DFT results

Calculations on PtZr$_2$N$_2$ (P$\bar{3}$m1, no. 164) with r²SCAN yield a mean atomic volume of 15.1 Å^3/atom. With r²SCAN, we obtain for Cs$_3$PbLa$_4$Ta$_5$O$_{21}$ (P1, no. 1) (remark: with most of the surface rearranged) a surface area fraction of the dominant form on the equilibrium crystal shape of 45 %. With r²SCAN, we obtain for TiRu$_2$OsAl$_2$ (P4/mmm, no. 123) a bulk modulus of 236 GPa. With a calculation of effective masses (r2SCAN on HSE06's structure, without spin-orbit coupling), we obtain for Zn$_3$Al$_4$O$_9$ (R3m, no. 160) (remark: or more) a largest principal effective mass of holes of 50 m_0. Calculations on cubic K$_2$Sn$_2$O$_3$ with r²SCAN yield a mean atomic volume of 20.9 Å^3/atom. Measurements on K2Sn2O3 (R-3m) find a volume of 21.28 Å³/atom (diffraction). With r²SCAN, we obtain for L12 Ti3Al (Pm-3m) a bulk modulus of 109 GPa. As measured, Ti3Al (P63/mmc) has a bulk modulus of 113 GPa. Calculations on PdZr2Te4 (C2/m) with r²SCAN yield a bulk modulus of 57 GPa. Calculations on the Hf$_2$GaGe(001) surface (Pmma, no. 51) with r²SCAN yield an E$_{vac}$ − E$_F$ of 4.56 eV. Calculations on CsTh$_2$Ni$_6$Si$_6$ (I4/mmm, no. 139) with r²SCAN yield a total magnetic moment per atom of 0.00 μ_B/atom. With PBEsol, we obtain for Y$_2$Ni (P3m1, no. 156) a mean atomic volume of 23.4 Å^3/atom. With r2SCAN+rVV10, we obtain for BiSbO$_3$(SeO$_4$) (P$\bar{3}$, no. 147) a bulk modulus of 57 GPa. With r2SCAN+U, we obtain for the neutral V$_{O}$ defect in NiSc$_2$TiO$_6$ (R3, no. 146) (O-rich chemical potentials) a ΔE$_f$ of 6.31 eV. Calculations on BePtBr6 (Cm) with HSE06 yield a computed bandgap of 1.38 eV. With r²SCAN, we obtain for Ni2Al4Se (R-3m) a crystallographic density D$_x$ of 4.35 g/cm3, a formation energy ΔE$_{cp}$ relative to the most competing phases of 122 meV atom⁻¹, an atomisation energy per atom of 4.32 eV/atom and a total DOS at the Fermi energy of 0.31 per eV per atom. Calculations on Ti$_{13}$Se$_{10}$S$_{16}$ (P$\bar{3}$m1, no. 164) with r2SCAN+rVV10 yield a crystallographic density D$_x$ of 4.05 g/cm3, a formation energy ΔE$_{cp}$ relative to the most competing phases of 37 meV atom⁻¹, an atomisation energy per atom of 4.99 eV/atom and a total DOS at the Fermi energy of 0.21 per eV per atom. With r2SCAN+rVV10, we obtain for Al4BiSb3 (P-43m) a mean atomic volume of 29.8 Å^3/atom.